Calculated properties

formula & symmetry & expt. & functional & theoretical energy gap [eV] \\
\hline
Nb6InGa & Pm-3 & - & HSE03 & 0.00 \\
Bi$_{2}$TeSe$_{2}$ & C2/m, No. 12 & Bi2TeSe2 (alloy, R-3m): band gap = 0.25 eV (ARPES at 10-80 K) & HSE06+D3(BJ) & 0.75 \\